chalcostibite CuSbS2 (Pnma): theory against experiment

Direct gap. Calculations give 2.33 eV with PBE0, 1.28 eV with GW (G0W0 from PBE), 1.39 eV with TASK, 0.99 eV with DFT (r2SCAN), 1.79 eV with DD-RSH-CAM with spin-orbit coupling, on the r2SCAN+rVV10 structure, 1.07 eV with rev-vdW-DF2+U, 1.68 eV with HSE06, on the r2SCAN+rVV10 structure, 0.71 eV with DFT (LDA), 1.16 eV with GW (G0W0 from r2SCAN), 0.84 eV with DFT (PBE), 0.91 eV with DFT (PBEsol), 1.11 eV with revPBE+D3, 1.67 eV with hybrid DFT (HSE06) and 2.00 eV with GLLB-SC, on the r2SCAN+rVV10 structure. Experiment gives 1.6 eV (smallest direct gap, 300 K, optical absorption).

Bulk modulus. Calculations give 48 GPa with DFT (r2SCAN), 55.5 GPa with r2SCAN+rVV10 and 54 GPa with r2SCAN+D4. In the lab it is 49 GPa (single crystal, synchrotron single-crystal XRD in neon).

Static dielectric constant. Calculations give 25 with revPBE, 29.7 with revPBE+D3, 22.6 with r2SCAN+D4, 18.5 with r2SCANh, 29.6 with DFT (PBEsol), 24 with RPBE, 21.3 with DFT (r2SCAN), 26.6 with DFT (PBE), 23.1 with r2SCAN+D3, 28.9 with PBE+D3, 19.1 with BLYP, 29 with DFT (LDA) and 23 with r2SCAN and r2SCAN+rVV10. Experiment gives 100 (295 K, at 10 GHz, along chain axis).

Lattice thermal conductivity at 300 K. Calculations give 3.41 W/(m K) with Boltzmann equation in r2SCAN+rVV10, 3.5 W/(m K) with r2SCAN+rVV10, 2.845 W/(m K) with PET-OMAD-S (machine-learned potential), 3.326 W/(m K) with PET-OMat-S+D3(BJ) (machine-learned potential), 3.193 W/(m K) with DFT (PBEsol), 2.714 W/(m K) with PET-MAD-S 1.6 (machine-learned potential), 2.466 W/(m K) with PET-OMat-S (machine-learned potential) and 3.156 W/(m K) with DFT (r2SCAN). Experiment gives 1.5 W/(m K) (thermal conductivity, 300 K).

Density. Calculations give 4.96 g/cm³ with rev-vdW-DF2, 5.04 g/cm³ with r2SCAN+rVV10, 4.862 g/cm³ with DFT (PBE), 5.072 g/cm³ with r2SCAN+D3(BJ), 4.94 g/cm³ with r2SCANh, 5.071 g/cm³ with HSE06+D3, 4.93 g/cm³ with DFT (r2SCAN), 4.9 g/cm³ with HSEsol, 4.921 g/cm³ with hybrid DFT (HSE06) and 5.04 g/cm³ with r2SCAN+D4. Experiment gives 4.98 g/cm³ (orthorhombic).

Band gap. Calculations give 0.62 eV with DFT (LDA), 0.78 eV with DFT (PBE), 0.61 eV with DFT (PBEsol), 0.96 eV with DFT (r2SCAN), 1.25 eV with GW (G0W0 from PBE), 1.64 eV with hybrid DFT (HSE06), 2.07 eV with M06-SX, 1.30 eV with TASK, on the r2SCAN+rVV10 structure, 1.05 eV with rev-vdW-DF2+U, 4.20 eV with CAM-B3LYP, on the r2SCAN+rVV10 structure, 1.33 eV with mTASK, on the r2SCAN+rVV10 structure, 1.47 eV with sX-LDA, 1.14 eV with GW (G0W0 from r2SCAN) and 2.30 eV with PBE0. Measurements give 1.5 eV (approximate).

Volume. Calculations give 20.41 Å³/atom with r2SCAN+D3, 21.06 Å³/atom with PBE0, 20.56 Å³/atom with r2SCAN+D3(BJ)-ATM, 20.15 Å³/atom with HSEsol, 20.56 Å³/atom with r2SCAN+D4, 20.94 Å³/atom with PET-MAD-S 1.6 (machine-learned potential), 20.99 Å³/atom with DFT (r2SCAN), 20 Å³/atom with DFT (PBEsol), 19.47 Å³/atom with DFT (LDA), 23.33 Å³/atom with B3LYP, 21.23 Å³/atom with r2SCAN-L, 19.69 Å³/atom with HSE06+D3(BJ), 21.04 Å³/atom with hybrid DFT (HSE06) and 21.32 Å³/atom with DFT (PBE). Experiment gives 20.69 Å³/atom (diffraction) and 20.70 Å³/atom (diffraction).

Formation energy. Calculations give -0.38 eV/atom with r2SCAN+D3(BJ)-ATM, -0.379 eV/atom with r2SCAN+D3(BJ), -0.195 eV/atom with RPBE, -0.322 eV/atom with PBE0, -0.371 eV/atom with DFT (LDA), -0.253 eV/atom with DFT (PBE), -0.321 eV/atom with DFT (r2SCAN), -0.341 eV/atom with HSEsol, -0.314 eV/atom with hybrid DFT (HSE06), -0.429 eV/atom with optB88-vdW, -0.278 eV/atom with PBE+D3, -0.295 eV/atom with DFT (PBEsol), -0.408 eV/atom with HSE06+D3(BJ) and -0.294 eV/atom with optB86b-vdW. In the lab it is -126.9 kJ/mol, or -0.3288 eV/atom (formation enthalpy, powder, 298 K, EMF with a Cu+ solid electrolyte), -119 kJ/mol, or -0.308 eV/atom (formation enthalpy, 298 K, EMF) and -127 kJ/mol, or -0.329 eV per atom (formation enthalpy, at 298 K, by electromotive force measurements).

Longitudinal speed of sound. Calculations give 4.38 km/s with r2SCAN+rVV10. In the lab it is 3.13 km/s (single crystal, ultrasound).